1. Al3SbP2 [Cmc21], (100) surface: r²SCAN+rVV10 γ_surf 0.89 J/m²
2. TaO5As [C2/c]: r2SCAN meta-GGA net magnetization 0.00 μB per atom
3. PdCaAs [I41md]: r²SCAN+rVV10 formation enthalpy -1.05 eV/atom
4. PtPdS2(101) surface [P42/m]: r²SCAN+rVV10 γ_surf 1.32 J/m²
5. TaY3O7(101) surface [C2221]: r2SCAN meta-GGA ionization potential (IP) 6.43 eV
6. Ga2V3N [P4132]: r2SCAN meta-GGA formation enthalpy -0.69 eV/atom
7. Rh2Pd5Au6Hg2Cd12 [Cmmm]: DFT (PBEsol) atomic volume 17.5 Å^3/atom
8. Y4C3 [I-43d]: HSE06 hybrid DFT calculated bandgap energy 1.08 eV
9. V11O17 [R-3m]: a learned potential, on slabs that it relaxed and DFT didn't mean surface energy γ of the equilibrium morphology (slabs relaxed by ML force field, not by DFT) 0.91 J/m², surface area share of the dominant form in the equilibrium morphology (slabs relaxed by ML potential, not DFT) 47 %, flatness of the equilibrium crystal shape from slabs relaxed with a machine-learning potential rather than DFT 1.69, elongation of the Wulff polyhedron based on surface slabs relaxed by a machine-learned force field instead of DFT 1, Wulff shape sphericity (MLIP-relaxed slabs, no DFT relaxation) 0.84
10. Nd2SiO5 [C2/c]: r2SCAN meta-GGA incompressibility 86 GPa
11. SnCdN2 [Pna21]: HSE06 hybrid DFT net magnetization 0.00 μB per atom
12. Be5Sb2Te4(101) surface [I41/amd]: r²SCAN+rVV10 workfunction 5.04 eV
13. Ge2TeSe [P63mc], (10-10) surface: r2SCAN meta-GGA γ_surf 0.25 J/m²
14. RhZrGe(201) surface [Pnma]: r2SCAN meta-GGA γ_surf 2.00 J/m²
15. AlV2Se4 [P-1]: r²SCAN+rVV10 crystallographic density Dx 5.37 g/cm^3, E_compound − E_competing phases 23 meV per atom, cohesive energy (E_coh) 4.50 eV/atom
16. Ni3Cr4O9 [C2/c], (100) surface: r2SCAN meta-GGA γ_surf 1.70 J/m²
17. TaGe2 [P6222]: r2SCAN meta-GGA incompressibility 164 GPa
18. RuOF2 [Cmmm]: r2SCAN meta-GGA atomic volume 19.1 Å^3/atom
19. Cu4ScLu [F-43m]: r2SCAN meta-GGA calculated bandgap energy 0.00 eV
20. CdCu2SiS4 [Pc], P_S center: r²SCAN, against HSE06's band edges EA − EV of the dopant 1.13 eV, energy separation between the deepest defect level and the nearest band edge 1.13 eV
21. Al4Ra [I4/mmm]: r²SCAN, from the Fermi surface mean intraband plasma frequency 3.62 eV
22. PtSc2(010) surface [Pnma]: r2SCAN meta-GGA workfunction 3.47 eV
23. WLi4O5(010) surface [P-1]: r2SCAN meta-GGA γ_surf 0.62 J/m²
24. AgIn(CO3)2 [R-3]: HSE06 hybrid DFT calculated minimum vertical gap between the valence and conduction bands 4.40 eV, calculated E_gap with SO coupling 4.26 eV, crystallographic density Dx 4.73 g/cm^3, E_compound − E_competing phases -66 meV per atom
25. TcW7TaLu15O48 [P1]: r2SCAN meta-GGA crystallographic density Dx 9.61 g/cm^3, E_compound − E_competing phases 14 meV per atom, cohesive energy (E_coh) 6.99 eV/atom, DOS at the Fermi level 0.00 per eV per atom
26. SiO2 [C2/m]: r²SCAN+rVV10 atomic volume 15.5 Å^3/atom [experimental value: SiO2 (P3121): volume 12.56 Å³/atom (diffraction)]
27. Cu2Te3 [C2/m]: rev-vdW-DF2 formation enthalpy 0.00 eV/atom
28. IrBH [Pmmm]: r2SCAN meta-GGA crystallographic density Dx 10.92 g/cm^3, cohesive energy (E_coh) 5.12 eV/atom, DOS at the Fermi level 0.179 per eV per atom
29. Na2Se2O5 [P21/m]: r2SCAN meta-GGA shear modulus G 12 GPa, tensile modulus 31 GPa
30. GaInZnP4H4 [I-4]: HSE06 hybrid DFT calculated bandgap energy 2.83 eV
31. VAsO5 [P212121]: r²SCAN+U formation enthalpy -1.74 eV/atom
32. Hg3Bi [P4/mmm]: r2SCAN meta-GGA crystallographic density Dx 11.30 g/cm^3, cohesive energy (E_coh) 0.89 eV/atom, DOS at the Fermi level 0.291 per eV per atom